{"compound": "Ga3B2P5", "space_group": "R3m", "method": "PBE", "ρ_calc [g/cm3]": 3.753, "average nearest-neighbor distance [Å]": 2.137, "lattice constant a [Å]": 3.622, "c [Å]": 45.06, "mean bond length between the B site and its 4 nearest neighbours [Å]": 2.124}
{"compound": "AgCd2AlTe4", "space_group": "P1", "method": "r2SCAN", "ρ_calc [g/cm3]": 5.453, "average nearest-neighbor distance [Å]": 2.695, "lattice constant a [Å]": 7.882, "b lattice parameter [Å]": 7.885, "c [Å]": 9.085}
{"compound": "γ-CuBr", "space_group": "F-43m", "observed": "density 5.132 g/cm³ (γ, 289 K, pycnometry), a = 5.7 Å (cF8)", "method": "PBEsol", "ρ_calc [g/cm3]": 5.455, "average nearest-neighbor distance [Å]": 2.421, "lattice constant a [Å]": 5.590, "mean bond length between the Br site and its 4 nearest neighbours [Å]": 2.421}
{"compound": "L10 NiFe", "space_group": "P4/mmm", "system": "started as P4/mmm", "observed": "a = 2.533, c = 3.582 Å (diffraction); NiFe (tetrataenite, P4/mmm): density 8.275 g/cm³ (calculated from cell)", "method": "PBEsol", "ρ_calc [g/cm3]": 8.843, "average nearest-neighbor distance [Å]": 2.467, "lattice constant a [Å]": 2.467, "c [Å]": 3.533, "minimum nearest-neighbour distance for Ni [Å]": 2.467}
{"compound": "Pb3Zn3TeS2Se3", "space_group": "P31m", "method": "PBE", "ρ_calc [g/cm3]": 5.708, "average nearest-neighbor distance [Å]": 2.563, "lattice constant a [Å]": 7.161, "c [Å]": 8.165, "mean bond length between the Pb site and its 4 nearest neighbours [Å]": 2.983}
{"compound": "Mn3PtAs", "space_group": "P-4m2, #115", "method": "r2SCAN", "ρ_calc [g/cm3]": 7.333, "average nearest-neighbor distance [Å]": 2.504, "lattice constant a [Å]": 4.032, "c [Å]": 6.055, "mean bond length between the As site and its 6 nearest neighbours [Å]": 2.623}
{"compound": "ordered Sc0.5Ga0.5N", "space_group": "R-3m, #166", "method": "PBEsol", "ρ_calc [g/cm3]": 5.769, "average nearest-neighbor distance [Å]": 2.162}
{"compound": "Ca3CS", "space_group": "Pm-3m, #221", "method": "PBEsol", "ρ_calc [g/cm3]": 2.392, "average nearest-neighbor distance [Å]": 2.626, "lattice constant a [Å]": 4.850, "mean bond length between the S site and its 12 nearest neighbours [Å]": 3.429}